AM05 predicts that the neutral Ta self-interstitial (Taᵢ) in monoclinic La₂TaNbO₈ (space group P2, No. 3) (24-atom host supercell) (remark: doubtful: the moment doesn't fit the electron count, so bands are partly filled on this k-mesh) has a M_tot per cell of 0.824 μ_B and a maximum local spin moment of 0.303 μ_B.
GLLB-SC predicts that monoclinic HfZrS₄ (space group C2/m, No. 12) has a calculated E_gap of 1.71 eV.
DFT-PBEsol gives the (101̄0) NiAs-type IrSn surface (10.4-Å-thick slab) a density of states N(E) averaged over approximately E_F ± 0.2 eV of 0.469 states/eV per atom.
In experiments on CdO (Fm-3m), the optical gap is 2.5 eV (direct). hybrid DFT (HSE06) predicts that zinc-blende CdO has a calculated E_gap of 1.00 eV.
optB88-vdW gives the (110) 3C-SiC surface (9.3 Å slab, dangling bonds saturated with H) an E_vac − E_VBM of 5.34 eV.
HSE03 predicts that the (112̄0) trigonal In₃PAsSb surface (space group P3m1, No. 156) (4.4-Å-thick slab) has a calculated direct gap E_g,dir of 2.120 eV.
SevenNet-0 (machine-learned potential) gives a neutral O interstitial in Sr4PtAu3As4 (space group P63/mmc) (24-atom cell, from the pure elements) a formation energy of -2.08 eV.
DFT-PBEsol predicts that orthorhombic TaWSi₄ (space group Cmmm, No. 65) has a formation energy per atom of -0.48 eV per atom.
HSE03 predicts that the (001) monoclinic Ba₂MnO₃ surface (space group C2/c, No. 15) (19.0-Å-thick slab) (remark: not the ground state) has a maximum local spin moment of 3.922 μ_B.
DFT-PBE predicts that substitutional Hf on the Nb site (Hf_Nb) in trigonal TaNbC (space group P3m1, No. 156) (doped with 25% hafnium) has a density of states N(E) averaged over approximately E_F ± 0.4 eV of 0.426 states/eV per atom.
When LiI (Fm-3m) is measured, the volume is 27.00 Å³/atom (diffraction). DFT-PBE gives cubic LiI an average volume per atom of 27.2 Å3/atom.
PET-OMat-S (machine-learned potential) gives trigonal ZrTa₂C₃ (space group P3̄m1, No. 164) a formation energy per atom of -0.77 eV per atom.
HSE06@PBE gives the (100) orthorhombic Zn₃SSe₂ surface (space group Cmc2₁, No. 36) (17.6-Å-thick slab) an E_vac − E_VBM of 6.51 eV.
DFT-PBEsol predicts that the (010) orthorhombic NbW₃ surface (space group Cmmm, No. 65) (9.0-Å-thick slab) has a surface energy γ of 3.30 J/m2.
PET-MAD-S 1.6+D3(BJ) (machine-learned potential) predicts that the (101̄0) hexagonal LiCaP surface (space group P6̄2m, No. 189) (6.0-Å-thick slab) has a surface energy γ of 1.31 J/m2.
DFT-PBEsol gives the (010) monoclinic CdZnO₂ surface (space group Cm, No. 8) (8.5-Å-thick slab) a surface energy γ of 0.86 J/m2.
DFT-PBE gives orthorhombic Ge₂ScSb₃Se₄Te₄ (space group C222, No. 21) a formation energy per atom of -0.27 eV per atom.
DFT-PBE gives a neutral N monovacancy (V_N) (next to 3 Si) in rhombohedral Ge₃Si₃N₈ (space group R3, No. 146) (28-atom host supercell) a calculated largest energy gap near the Fermi level of 1.655 eV and a calculated ε(lowest unoccupied) − ε(highest occupied) of 0.000 eV.
DFT (r2SCAN) gives monoclinic Ga₃Al₅Sb₈ (space group Cm, No. 8) an average nearest-neighbor distance around Sb (CN = 4) of 2.670 Å.
DFT (r2SCAN) gives substitutional Sc on the Mg site (Sc_Mg) in C15 MgZn₂ (1 out of 8) a ΔE_sub of -0.91 eV.
DFT-PBE gives orthorhombic MoCr₂Si₆ (space group C222, No. 21) a calculated E_gap of 0.23 eV.
PBE+D3(BJ) gives substitutional As on the S site (As_S) (site 4 of 4) in orthorhombic Mo₃ReS₈ (space group Pmm2, No. 25) (1 out of 16) an a-axis lattice constant of 3.161 Å, a lattice parameter b of 11.83 Å, a lattice parameter c of 5.461 Å, an average bond length at the dopant site (3 nearest neighbors) of 2.538 Å and a ΔV_atom/V_atom of -0.784 %.
WC predicts that L12 Pd₃Pt has a Debye characteristic temperature from elastic data of 276.3 K.
DFT-PBE gives the (11-20) surface of BaCaGa4P4 (space group P-3m1) (5.9 Å film) an average nearest-neighbour interatomic distance of 2.477 Å, a z_max − z_min of the slab's atomic positions of 4.700 Å and a shortest interatomic distance d_min of 2.299 Å.
Measurements on bulk SiO2 (P42/mnm) find an optical gap of 8.75 eV (single crystal, 290 K, optical absorption threshold). HSE06@PBE gives the (0001) alpha-quartz SiO₂ surface (space group P3₂21, No. 154) (7.4-Å-thick slab) a calculated direct gap E_g,dir of 5.437 eV.
DFT-PBE gives neutral antisite Nb on the Sb sublattice (Nb_Sb) in tetragonal Nb₃Sb (space group P4₂/mmc, No. 131) (biaxially strained by -2.4% in the (001) plane, supercell of 32 atoms, niobium-rich) (remark: doubtful: it includes the strain energy of another functional's geometry) a formation energy of 0.38 eV.
PET-OMat-S (machine-learned potential) gives FePtNi (space group P3m1) a second-order elastic constant C44 of 68.51 GPa, a Poisson's ratio (Hill) of 0.311, a polycrystalline longitudinal elastic wave velocity v_l of 4.829 km/s, a transverse acoustic velocity v_T in polycrystalline form of 2.530 km/s and a Debye characteristic temperature from elastic data of 357.9 K.
PBE0@PBE gives the (001) orthorhombic Ta₃N₅ surface (space group Cmcm, No. 63) (15.5-Å-thick slab) an electron affinity (EA) of 2.78 eV.
DFT-PBE predicts that a neutral I vacancy in RbKBrI (space group P4/mmm) (32-atom cell) has a M_tot per cell of 1 μ_B and a maximum local spin moment of 0.019 μ_B.
Measurements on GaAs (F-43m) find a surface energy of 0.76 J/m² (single crystal, (110) face, double cantilever beam). DFT-PBE gives the (101̄0) wurtzite GaAs surface (7.0-Å-thick slab) a surface energy γ of 0.47 J/m2.
DFT-PBE gives substitutional Si on the Al site (Si_Al) in rhombohedral ZnAl (space group R3̄m, No. 166) (1 out of 16) an a-axis lattice constant of 2.855 Å, a lattice parameter c of 13.48 Å, an average bond length at the dopant site (12 nearest neighbors) of 2.817 Å and a ΔV_atom/V_atom of -0.248 %.
DFT-PBE gives MoFeB (space group P-62m) a total magnetic moment per atom of 0.42 μ_B/atom.